First-principles data

AgK5As2 (R-3m, No. 166), in the Rb5AgAs2 lattice | DFT (r2SCAN) | bulk modulus B_0 11 GPa
rock-salt SrO | vdW-DF2 | bulk modulus B_0 85 GPa; vs measured: bulk modulus 91.2 GPa (adiabatic)
Cr3Te4 (R-3), on the lattice of Mo3Te4 | DFT (r2SCAN) | bulk modulus B_0 11 GPa; vs measured: Cr3Te4 (C2/m): bulk modulus 43 GPa (powder, synchrotron XRD in diamond anvil cell to 30 GPa)
Co5NiCu (I4mm) | PET-OMat-S (machine-learned potential) | bulk modulus B_0 172 GPa
IrYP (P-6m2, No. 187) | vdW-DF2 | bulk modulus B_0 115 GPa
Ti2MoPt (P4/mmm) | EAM (force field) | bulk modulus B_0 172 GPa
SnPbMg2Se4 (P2/m, No. 10) | PET-OMat-S (machine-learned potential) | bulk modulus B_0 54 GPa
Zr6CuP2 (P-62m) | hybrid DFT (HSE06) | bulk modulus B_0 136 GPa
TaCrMo2N4 (P-3m1, No. 164), in the Mo2CrRuN4 lattice | MACE-MPA-0 (machine-learned potential) | bulk modulus B_0 501 GPa
ordered Hg0.8Zn0.2S0.8Se0.2 (R3m, No. 160) | SevenNet-0 (machine-learned potential) | bulk modulus B_0 48 GPa
AlTlCs2Cl6 (Fm-3m, No. 225) | DFT-PBEsol | bulk modulus B_0 23 GPa
Cu3Au-type Pt3Ge | SevenNet-l3i5 (machine-learned potential) | bulk modulus B_0 214 GPa